Computed values

When Ca3LaSb3 in P213 is calculated with r2SCAN+rVV10, the formation energy is -1.3 eV atom⁻¹.

When the (311) surface of Ru2TiGe in Fm-3m is calculated with r²SCAN, the work function is 3.6 eV.

We ran r2SCAN+DMFT at 600 K with a fixed double counting, paramagnetic on Ti2Fe4Al3 in R-3m, no. 166 (double counting: fixed, bands: r2scan, kelvin: 600) and found that its paramagnetic DMFT band gap is 0.0 eV, its m*/m_band (DMFT) is 1.40, its Sommerfeld coefficient γ per formula unit from DMFT is 26.5 mJ/(mol K²), its maximum persistent local magnetic moment along one axis in the paramagnetic state (DMFT) is 0.40 μ_B and its largest instantaneous local magnetic moment along one axis from DMFT is 1.66 μ_B.

We ran HSE06 on NaAlSiO4 in Pca2_1, no. 29 and found that its calculated minimum direct band gap is 6.59 eV.

We ran HSE06 on AgGaTeSe in I2_12_12_1, no. 24 and found that its calculated minimum direct band gap is 1.33 eV.

We ran r²SCAN on the (10-14) MgTiN2 surface in R-3m, no. 166 and found that its E_surf is 1.2 J/m².

We ran r²SCAN on Cs3SiF7 in P4/mbm and found that its volume is 19 Å³ per atom. Measurements on it find a volume of 19.35 Å³/atom (diffraction).

We ran HSE06 on Zn2SeS in R3m and found that its calculated minimum direct band gap is 2.62 eV and its calculated fundamental gap including spin–orbit effects is 2.49 eV.